DFT results

| crystal | symmetry | system | functional | remark | result | experimental value |
|---|---|---|---|---|---|---|
| orthorhombic Mg₂TaN₃ | Cmc2₁, orthorhombic | - | HSE06 | doubtful: it includes the strain energy of another functional's geometry | ΔH_f -1.12 eV/atom | - |
| tetragonal Ta₅V | P4/mmm, tetragonal | +1.5% uniaxial strain along [110] | r2SCAN | - | volume 17.4 Å³/atom | - |
| trigonal MgPbSe₂ | P3̄m1, trigonal | - | optB88-vdW | - | ΔH_f -0.97 eV/atom | - |
| hexagonal NiZn₂Al₆ | P6̄2m, hexagonal | - | MACE-MPA-0 (machine-learned potential) | - | ΔH_f -0.14 eV/atom | - |
| tetragonal SrNiGe₃ | I4mm, tetragonal | - | HSE06 | - | lowest q = 0 optical phonon frequency ν_opt (minus sign if imaginary) 108.7 cm⁻¹ | - |
| PdAlSn | F-43m | - | HSE06 | doubtful: it includes the strain energy of another functional's geometry | ΔH_mix relative to PdAl₂ (Fm3̄m) and PdSn₂ (Fm3̄m) -8.692 meV per atom | - |
| zincblende BP | - | -2.4% biaxial strain in the (111) plane | HSE06 | - | calculated E_g (direct) 3.950 eV | BP (F-43m): smallest direct gap = 4.25 eV (film, photo- and electroreflectance) |
| trigonal Ac₂O₃ | P3̄m1, trigonal | - | HSE06 | without LO-TO splitting | highest phonon wavenumber at q = 0 (without LO–TO splitting) 427 cm⁻¹ | - |